DFT results

Sr2FeTaO6 (P4/mmm, No. 123), +1.5% [100] uniaxial strain; PBEsol; V/N 12.4 Å³/atom [experiment: unstrained Sr2FeTaO6 (P21/c): volume = 12.57 Å³/atom (diffraction)]
4H diamond (C) (P6_3/mmc, No. 194); PBE; calculated bandgap energy 4.53 eV [experiment: C (phase not stated): band gap = 5.5 eV (indirect)]
LaMn2PbO6 (R32, No. 155); PBE+U; magnetic moment 0.70 Bohr magnetons per atom [experiment: La0.5Pb0.5MnO3 (alloy, R-3c): saturation moment per atom = 0.63 μB (dc magnetometry)]
Sr2HfTiO6 (I4/m); PBE (remark: doubtful); electron effective mass 0.77 m0
Mo2CoNiP2 (P-62m, No. 189), biaxially strained by +1% in the (0001) plane; PBE; electronic density of states near the Fermi level (within about 0.4 eV) 0.687 states/eV per atom; E_strain 3.141 meV/atom; direction-averaged in-plane stress σ_ip (positive for tension) 4.080 GPa
Li2RhAl (F-43m); r2SCAN (remark: without LO-TO splitting); ω_max(Γ) 449 cm^-1
Hg2ZnS2Se (Imm2, No. 44); vdW-DF-cx (remark: doubtful: the gap is so narrow that the bands may be crossed or inverted); calculated bandgap energy 0.10 eV
Cs2HgSe (Fm-3m, No. 225); vdW-DF-C09 (remark: without LO-TO splitting); ω_max(Γ) 100 cm^-1
PrTiO2S (P4/mmm, No. 123); PBE (remark: not the ground state); magnetic moment 0.49 Bohr magnetons per atom
K2ZrO3 (Pnma, No. 62), under +6.75% shear between [001] and [010]; PBEsol; electron effective mass 0.52 m0
ScInAlN3 (I4mm, No. 107); PBEsol (remark: doubtful); orientationally averaged effective hole mass (harmonic average) 0.586 m0
AlPO4 (P2_1, No. 4); PBE; relative energy E_rel (reference: I-4 structure) 2.79 meV/atom
Fe2Ti2O7 (C2/m, No. 12); r2SCAN; magnetic moment 0.00 Bohr magnetons per atom
InAlSe3 (C2/m, No. 12); HSE06@PBE; calculated smallest direct gap 0.863 eV
Bi2InSbTe6, two-dimensional crystal; PBE; lattice parameter a 4.359 Å; lattice parameter b 7.512 Å; avg. NN distance r_NN 3.038 Å; thickness d from the bottommost to the topmost atom 7.449 Å; shortest Sb–X distance (X in the first shell) 2.954 Å; distance from antimony to the furthest atom in its first coordination sphere 3.244 Å
HfTi2Mo3N6 (P3m1), -0.8% biaxial strain in the (0001) plane; r2SCAN; electronic density of states near the Fermi level (within about 0.4 eV) 0.376 states/eV per atom; E_strain 2.433 meV/atom; direction-averaged in-plane stress σ_ip (positive for tension) -4.579 GPa